{"compound": "monoclinic ScInAl2N4", "space_group": "Pm, no. 6", "method": "RPBE", "calculated band gap [eV]": 2.2}
{"compound": "monoclinic Zr3GeO8", "space_group": "P2/m, no. 10", "method": "PBEsol", "calculated band gap [eV]": 2.3}
{"compound": "InGa2Al3As6", "space_group": "Cm", "method": "PW91", "calculated band gap [eV]": 0.9}
{"compound": "BiSbSTe2", "system": "2D sheet", "method": "GLLB-SC", "calculated band gap [eV]": 1.6}
{"compound": "half-Heusler YNiBi", "method": "HSE06", "calculated band gap [eV]": 0.3}
{"compound": "rhombohedral GeCSi6", "space_group": "R3, no. 146", "method": "PBE+D2", "calculated band gap [eV]": 0.0}
{"compound": "SiO2", "system": "(0001)-cut slab, about 7 Å thick, with sulfur in place of the outermost oxygen", "method": "PBE+D3(BJ)", "calculated band gap [eV]": 2.9}
{"compound": "rhombohedral ordered AlAs0.5Sb0.5 (11-20) surface", "space_group": "R3m, no. 160", "system": "film 8.4 angstroms in thickness", "method": "optB88-vdW", "calculated band gap [eV]": 1.0}
{"compound": "orthorhombic LaSO (110) surface", "space_group": "Cmce, no. 64", "system": "film 13.4 angstroms in thickness", "method": "HSE06+D3(BJ)", "calculated band gap [eV]": 2.7, "measured": "bulk LaSO (Cmce): band gap 2.56 eV (powder, diffuse reflectance)"}
{"compound": "KLiNb2O6", "space_group": "R3", "method": "PBEsol", "calculated band gap [eV]": 2.7}
{"compound": "trigonal InGaAlAs3", "space_group": "P3m1, no. 156", "method": "HSE06", "calculated band gap [eV]": 0.8}
{"compound": "orthorhombic Cs3OCl (010) surface", "space_group": "Pnma, no. 62", "system": "film 4.5 angstroms in thickness", "method": "PBE", "calculated band gap [eV]": 1.1}
{"compound": "rhombohedral LiNS3", "space_group": "R-3c, no. 167", "method": "PBE", "calculated band gap [eV]": 0.0}
{"compound": "orthorhombic In2AlP2Sb (010) surface", "space_group": "Imm2, no. 44", "system": "film 4.2 angstroms in thickness", "method": "PW91", "calculated band gap [eV]": 0.9}
{"compound": "β-Si3N4 (0001) surface", "space_group": "P63/m, no. 176", "system": "film 7.3 angstroms in thickness", "method": "HSE06@PBE", "calculated band gap [eV]": 3.3, "measured": "bulk Si3N4 (Fd-3m): band gap 4.85 eV (powder, soft X-ray emission and absorption)"}
{"compound": "trigonal ordered ZnS0.5Se0.5 (11-20) surface", "space_group": "P3m1, no. 156", "system": "film 9.9 angstroms in thickness", "method": "HSE06@PBE", "calculated band gap [eV]": 3.1}
{"compound": "monoclinic Li3AlGa2O6", "space_group": "C2/m, no. 12", "method": "PBE", "calculated band gap [eV]": 4.6}
{"compound": "tetragonal Sr2ZrSnO6", "space_group": "P4/m, no. 83", "method": "PBE0@PBE", "calculated band gap [eV]": 5.9}
{"compound": "trigonal ZrSSe", "space_group": "P3m1, no. 156", "method": "GLLB-SC", "calculated band gap [eV]": 1.4, "measured": "ZrSSe (P-3m1): band gap 1.46 eV (single crystal, n-type, approximate)"}
{"compound": "rhombohedral ordered In1.5Ga0.5O3", "space_group": "R3, no. 146", "method": "GW (G0W0 from PBE)", "calculated band gap [eV]": 2.6}
{"compound": "monoclinic BiInS3 (010) surface", "space_group": "P21/m, no. 11", "system": "film 5.8 angstroms in thickness", "method": "HSE06@PBE", "calculated band gap [eV]": 2.0, "measured": "BiInS3 (Pnma): band gap 1.3 eV (film, 500 nm, optical absorption)"}
{"compound": "Mo2Se2STe", "system": "sheet", "method": "PBEsol", "calculated band gap [eV]": 1.4}
{"compound": "hexagonal Lu (0001) surface", "space_group": "P63/mmc, no. 194", "system": "film 5.5 angstroms in thickness", "method": "revPBE", "calculated band gap [eV]": 0.0, "measured": "bulk Lu (P63/mmc): band gap 0 eV (a metal, no gap)"}
{"compound": "Zn5SeTe4", "space_group": "R3m", "system": "(11-20) surface, 8.5 Å film", "method": "HSE06", "calculated band gap [eV]": 2.7}
{"compound": "trigonal B3As2Sb (11-20) surface", "space_group": "P3m1, no. 156", "system": "film 7.0 angstroms in thickness", "method": "r²SCAN", "calculated band gap [eV]": 0.6}
{"compound": "vacancy-ordered double perovskite Rb2SnCl6", "space_group": "Fm-3m", "method": "HSE06@PBE", "calculated band gap [eV]": 3.8, "measured": "optical gap 4.42 eV (powder, diffuse reflectance)"}
{"compound": "brucite (MgH2O2)", "system": "2D sheet, 1-layer slab", "method": "HSE06@PBE", "calculated band gap [eV]": 5.0}
{"compound": "rhombohedral AuAgAl (11-20) surface", "space_group": "R3m, no. 160", "system": "film 7.4 angstroms in thickness", "method": "LDA", "calculated band gap [eV]": 0.0}
{"compound": "cubic perovskite CsSnF3", "method": "PBE", "calculated band gap [eV]": 1.4}
{"compound": "rocksalt NaBr", "method": "TPSS", "calculated band gap [eV]": 4.4, "measured": "band gap 7.5 eV (rock-salt, approximate)"}
{"compound": "rhombohedral ordered GaP0.4As0.6", "space_group": "R3m, no. 160", "method": "PBE+D3(BJ)", "calculated band gap [eV]": 0.9, "measured": "GaP0.4As0.6 (alloy, F-43m): band gap 1.91 eV (300 K)"}
{"compound": "monoclinic Ga4P2AsSb (010) surface", "space_group": "Cm, no. 8", "system": "film 10.0 angstroms in thickness", "method": "HSE06@PBE", "calculated band gap [eV]": 1.3}